First-principles data

When Pt3Au (P4/mmm) is calculated with r2SCAN, the unit cell dimension a is 2.813 Å, the c-axis lattice parameter is 7.997 Å, the ρ is 20.53 g cm⁻³ and the avg. NN distance rNN is 2.781 Å.
We ran r2SCAN on BaMgPH (P63mc) (-2% biaxial strain in the (0001) plane) and found that its unit cell dimension a is 4.320 Å, its c-axis lattice parameter is 11.15 Å, its ρ is 3.567 g cm⁻³, its avg. NN distance rNN is 2.256 Å, its distance from hydrogen to the closest atom in its first coordination shell is 1.895 Å and its distance from hydrogen to the furthest atom in its first coordination sphere is 1.895 Å.
When LiYPdSn (F-43m) is calculated with r2SCAN, the unit cell dimension a is 6.715 Å, the ρ is 7.040 g cm⁻³ and the avg. NN distance rNN is 2.908 Å.
We ran PBEsol on hcp gold (P63/mmc) and found that its unit cell dimension a is 2.860 Å, its c-axis lattice parameter is 4.805 Å, its ρ is 19.22 g cm⁻³ and its avg. NN distance rNN is 2.860 Å. Experimentally, it has a = 2.9, c = 4.88 Å (diffraction). Experimentally, Au (Fm-3m) has a density of 19.3 g/cm³ (pure).